First-principles data

At the r²SCAN level, Al₂B₂P₃As (P3m1) shows a mean atomic volume of 16.5 Å³/atom. According to GGA-PBEsol, BaIr2 (P4332) has a mean atomic volume of 25.0 Å³/atom. At the SevenNet-0 (machine-learned potential) level, ScGaO₃ (P6₃/mmc) shows a mean atomic volume of 12.0 Å³/atom. At the r²SCAN+SOC level, La₂AuZnSi₂ (P6̄m2) shows a mean atomic volume of 23.1 Å³/atom. According to r²SCAN, Mo2Ru3Ni (P-6m2) (remark: doubtful) has a mean atomic volume of 13.9 Å³/atom. According to GGA-PBEsol, Nb₂Ti₃C₅ (C2/m) has a mean atomic volume of 10.4 Å³/atom. At the PET-OMAD-S (machine-learned potential) level, IrB₃ (P6̄m2) shows a mean atomic volume of 8.4 Å³/atom. According to GGA-PBEsol, Ti₄CuBi₂ (I4/mcm) has a mean atomic volume of 18.9 Å³/atom. At the r²SCAN+SOC level, BaMgH₄ (Cmcm) shows a mean atomic volume of 13.5 Å³/atom. According to MEAM (force field), FeCoNi₃ (Cmcm) has a mean atomic volume of 11.2 Å³/atom. At the r²SCAN level, Hg₂Zn₃SeTe₄ (R3m) shows a mean atomic volume of 30.0 Å³/atom. According to GGA-PBEsol, InTiO₂ (C2/m) has a mean atomic volume of 14.3 Å³/atom. At the r²SCAN+rVV10 level, Ge8S3Se3Te2 (Cm) shows a mean atomic volume of 24.3 Å³/atom. At the PET-OMat-S (machine-learned potential) level, Ba2Ni2Si3Ge (Pm) shows a mean atomic volume of 20.9 Å³/atom. According to GGA-PBEsol, Pt₂CuAl (P4/mmm) has a mean atomic volume of 13.6 Å³/atom. At the GGA-PBEsol level, Y₃NiGa₃Si₂ (P6̄2m) shows a mean atomic volume of 18.2 Å³/atom. At the r²SCAN level, SrAuCuGe2 (I-4m2) shows a mean atomic volume of 20.0 Å³/atom. At the r²SCAN level, sodium monoxide (P3̄m1) shows a mean atomic volume of 18.4 Å³/atom. When Na2O (Fm-3m) is measured, the volume is 14.25 Å³/atom (diffraction). At the GGA-PBEsol level, RuRh2Pt (I-4m2) shows a mean atomic volume of 13.8 Å³/atom. At the r²SCAN level, ordered Ta₀.₇₅Nb₂.₂₅Cr (Pm3̄m) shows a mean atomic volume of 16.3 Å³/atom. At the optB88-vdW level, Hf₃Nb₃CoSb₂ (P6̄2m) shows a mean atomic volume of 19.5 Å³/atom. At the HSE06 level, ZrO2 (P42/nmc) shows a mean atomic volume of 11.2 Å³/atom. In the lab, ZrO2 (P42/nmc) shows a volume of 11.16 Å³/atom (diffraction). According to rVV10, NbV₃Te₈ (R3̄m) has a mean atomic volume of 27.4 Å³/atom. At the r²SCAN level, Ta₈Ru (I4/mmm) shows a mean atomic volume of 17.5 Å³/atom.